Computed values

- BaMgAsH in Pmn2_1, no. 31: r²SCAN E_f -0.99 eV atom⁻¹
- V3Cr in Fm-3m, no. 225: PBE E_f -0.03 eV atom⁻¹
- MgSn2F6 in Fdd2: r²SCAN E_f -2.83 eV atom⁻¹
- bismuth oxybromide (BiOBr) in Pnma, no. 62: HSEsol E_f -1.07 eV atom⁻¹; vs experimental value: BiOBr (P4/nmm): formation enthalpy = -1.03 eV/atom
- LaCrC2 in Cc, no. 9: r²SCAN E_f -0.17 eV atom⁻¹
- Cr2ClF5 in Pmn21: r²SCAN+U E_f -2.69 eV atom⁻¹
- HfMn2 in R-3m, no. 166: r²SCAN E_f -0.15 eV atom⁻¹; vs experimental value: HfMn2 (P63/mmc): formation enthalpy = -0.21 eV per atom (give or take 0.021, by direct synthesis calorimetry)
- Cr7Se8 in C2/m, no. 12: PBE E_f -0.41 eV atom⁻¹
- Ra2PI in R-3m: r²SCAN+rVV10 E_f -1.57 eV atom⁻¹
- M-type lutetium tantalate: PBE E_f -3.20 eV atom⁻¹
- UIn3 in Pm-3m: r²SCAN E_f -0.31 eV atom⁻¹; vs experimental value: formation enthalpy = -63.7 kJ/mol, or -0.165 eV/atom (AuCu3 type, 298 K, dynamic differential calorimetry)
- RbLiMgO2 in C2/m: r²SCAN E_f -2.10 eV atom⁻¹